Calculated properties

When monoclinic Al<sub>2</sub>B<sub>2</sub>NAs<sub>3</sub> in Cm is calculated with PBEsol (remark: without LO-TO splitting), the highest Γ-point phonon frequency is 1017 cm-1. We ran PET-OMAD-S (machine-learned potential) on trigonal Mg<sub>2</sub>SrP<sub>2</sub> in P-3m1 (remark: without LO-TO splitting) and found that its highest Γ-point phonon frequency is 308 cm-1. We ran PET-OMAD-S (machine-learned potential) on tetragonal BiAg<sub>3</sub>Te<sub>4</sub> in I-42m (remark: without LO-TO splitting) and found that its highest Γ-point phonon frequency is 153 cm-1. We ran rev-vdW-DF2 on rocksalt lead monosulfide (remark: without LO-TO splitting) and found that its highest Γ-point phonon frequency is 53 cm-1. Experiment gives it a highest zone-centre phonon of 65.04 cm⁻¹ (300 K, zone-centre TO phonon). We ran GFN1-xTB (tight binding) on rhombohedral Ga<sub>2</sub>InBAs<sub>4</sub> in R3m (remark: without LO-TO splitting) and found that its highest Γ-point phonon frequency is 595 cm-1. We ran r²SCAN on Ca2Cu2AsSb in P-6m2 (+2.4% biaxial strain in the (10-10) plane) (remark: without LO-TO splitting) and found that its highest Γ-point phonon frequency is 231 cm-1. We ran HSE06 on tetragonal NiMgO<sub>2</sub> in I4<sub>1</sub>/amd (-1% (001) biaxial strain) (remark: not the ground state; without LO-TO splitting) and found that its highest Γ-point phonon frequency is 507 cm-1. When CaLi4P2 in R-3m is calculated with PBEsol (remark: without LO-TO splitting), the highest Γ-point phonon frequency is 481 cm-1.